KSn2Cl5 in I4/mcm
functional: r2SCAN+rVV10
density: 3.50 g/cm³
energy above competing phases: -16 meV/atom
cohesive energy: 3.32 eV/atom

Co2Pt in C2/c
functional: r2SCAN
calculated band gap: 0.00 eV

rhombohedral chromium trichloride
functional: r2SCAN
calculated band gap: 2.45 eV
experiment: optical gap = 1.76 eV (single crystal, low-temperature absorbance)

NaCaAs in Pnma
functional: r2SCAN+rVV10
bulk modulus: 42 GPa

ordered Cd0.75Zn0.25S in P-4m2
functional: an optimally tuned hybrid (PBE-based, with a spin-orbit correction)
calculated excess of the least direct gap over the band gap, by the optimally tuned hybrid: 0.00 eV

TlAuCl2 in C2/m
functional: HSE06
calculated least direct gap: 3.81 eV

NaPd3O4 in Pm-3n
functional: PBE
density: 7.18 g/cm³
energy above competing phases: -51 meV/atom
cohesive energy: 3.83 eV/atom
states at Fermi level: 0.47 per eV per atom

ZrMnFePt5 in P4/mmm
functional: r2SCAN
density: 15.96 g/cm³
energy above competing phases: 18 meV/atom
cohesive energy: 6.07 eV/atom
states at Fermi level: 0.28 per eV per atom

K2SO4 (potassium sulphate) in P63mc
functional: HSE06
formation energy: -1.91 eV per atom
experiment: K2SO4 (arcanite, Pnma): formation enthalpy = -1437.8 kJ/mol (298 K)

Rb2CuTi2F12 in P21
functional: r2SCAN+U
density: 3.69 g/cm³
energy above competing phases: 29 meV/atom

TaNi in P4/mmm
functional: r2SCAN
formation energy: -0.22 eV per atom

NaBeP in P4/nmm, start: r²SCAN
functional: G0W0@r2SCAN
least direct gap by G0W0 from r2SCAN: 2.78 eV
excess of the least direct gap over the band gap by G0W0 from r2SCAN: 0.07 eV